Computed values

| compound | symmetry | system | functional | remark | maximum zone-center phonon frequency (no LO-TO splitting) [cm⁻¹] | experimental value |
|---|---|---|---|---|---|---|
| wurtzite ZnTe | - | - | PET-OMat-S+D3(BJ) (machine-learned potential) | without LO-TO splitting | 185 | ZnTe (F-43m): highest zone-centre phonon = 176.8 cm⁻¹ (inelastic neutron scattering at room temperature) |
| Hf2Ir3Pt3B2 | P4mm | - | MACE-MPA-0 (machine-learned potential) | without LO-TO splitting | 683 | - |
| Cd2PbS3 | Cmmm, orthorhombic | - | SevenNet-l3i5 (machine-learned potential) | without LO-TO splitting | 289 | - |
| ordered Cd0.5Zn0.5O | P-4m2, tetragonal | +1.5% [110]/[001] shear strain | WC | without LO-TO splitting | 511 | - |